DFT results

Compound	Symmetry	System	Theory	Remark	Result	expt.
AuAgSn3	#5	ε = +4.5% along [100], all other strain components zero	r2SCAN	-	electronic DOS in a window of about ±0.2 eV centered on the Fermi energy 0.377 states/eV per atom; axial stress under uniaxial loading (tensile positive) 3.219 GPa	-
BaAl2SnO6	#123	-	PBE	doubtful	electronic DOS in a window of about ±0.2 eV centered on the Fermi energy 0.165 states/eV per atom	-
ZrMoN2	P-3m1	-	PBEsol	-	electronic DOS in a window of about ±0.2 eV centered on the Fermi energy 0.306 states/eV per atom; average vF 3.606 10⁵ m/s	-
NbIr3	#221	under an applied pressure of 7.5 GPa	r2SCAN	-	electronic DOS in a window of about ±0.2 eV centered on the Fermi energy 0.336 states/eV per atom; average vF 6.696 10⁵ m/s	-
ScTiN2	#59	-	PBE	-	electronic DOS in a window of about ±0.2 eV centered on the Fermi energy 0.305 states/eV per atom	-
CSi2	P-3m1	-	LDA	-	electronic DOS in a window of about ±0.2 eV centered on the Fermi energy 0.218 states/eV per atom	-
TiCo2Al	#123	(110) plane strained biaxially by +3%	r2SCAN	-	electronic DOS in a window of about ±0.2 eV centered on the Fermi energy 0.308 states/eV per atom; average vF 4.561 10⁵ m/s; spin polarization near the Fermi level 94.25 %; largest local spin magnetic moment μ_spin 0.936 μ_B	unstrained TiCo2Al (Fm-3m): ordered moment 0.35 μB (for Co)
Ti2SSe2Te	#156	-	optB88-vdW	-	electronic DOS in a window of about ±0.2 eV centered on the Fermi energy 0.565 states/eV per atom	-
Mn2PtZn	#99	-	LDA	not the ground state	electronic DOS in a window of about ±0.2 eV centered on the Fermi energy 0.696 states/eV per atom; average vF 2.686 10⁵ m/s; spin polarization near the Fermi level 60.37 %; largest local spin magnetic moment μ_spin 2.962 μ_B	-
TiRh	P-6m2	-	WC	-	electronic DOS in a window of about ±0.2 eV centered on the Fermi energy 1.447 states/eV per atom; average vF 2.672 10⁵ m/s	-
GePbCSn	#156	+3% (0001) biaxial strain, out-of-plane dimension fixed	RPBE	doubtful	electronic DOS in a window of about ±0.2 eV centered on the Fermi energy 0.286 states/eV per atom; average vF 3.036 10⁵ m/s	-
ScBi2S4I	#123	-	PBEsol	-	electronic DOS in a window of about ±0.2 eV centered on the Fermi energy 0.156 states/eV per atom	-
IrNi2Si6	#71	-	optB86b-vdW	-	electronic DOS in a window of about ±0.2 eV centered on the Fermi energy 0.166 states/eV per atom	-
GeSi4C4Sn	#44	-	PBE	-	electronic DOS in a window of about ±0.2 eV centered on the Fermi energy 0.140 states/eV per atom	-
CoCu	Pmmn	on the lattice of PtCu	RPBE	-	electronic DOS in a window of about ±0.2 eV centered on the Fermi energy 1.012 states/eV per atom; spin polarization near the Fermi level -68.15 %; largest local spin magnetic moment μ_spin 1.802 μ_B	-
HfCoNiSi2	#119	-	PBEsol	-	electronic DOS in a window of about ±0.2 eV centered on the Fermi energy 0.692 states/eV per atom; spin polarization near the Fermi level 5.24 %; largest local spin magnetic moment μ_spin 0.289 μ_B	-
WNb	#74	-	WC	-	electronic DOS in a window of about ±0.2 eV centered on the Fermi energy 0.608 states/eV per atom; average vF 6.692 10⁵ m/s	-
elemental iron	#225	(001) plane strained biaxially by +0.8%	LDA	doubtful	electronic DOS in a window of about ±0.2 eV centered on the Fermi energy 1.597 states/eV per atom; average vF 3.973 10⁵ m/s	-
Al7Mo	#200	-	PBEsol	-	electronic DOS in a window of about ±0.2 eV centered on the Fermi energy 0.261 states/eV per atom	-
WMo	#166	under an applied pressure of 3 GPa	PBE	-	electronic DOS in a window of about ±0.2 eV centered on the Fermi energy 0.764 states/eV per atom; average vF 6.753 10⁵ m/s	-
Hf3NbN4	#221	-	rev-vdW-DF2	-	electronic DOS in a window of about ±0.2 eV centered on the Fermi energy 0.403 states/eV per atom	-
SrAl2Si2	#164	-	optB86b-vdW	-	electronic DOS in a window of about ±0.2 eV centered on the Fermi energy 0.129 states/eV per atom	-
AgCu2In	#65	with the lattice vectors of AgCu2Al	LDA	-	electronic DOS in a window of about ±0.2 eV centered on the Fermi energy 0.236 states/eV per atom; average vF 11.73 10⁵ m/s	-
MoRuN	#119	-	PBE	-	electronic DOS in a window of about ±0.2 eV centered on the Fermi energy 0.817 states/eV per atom	-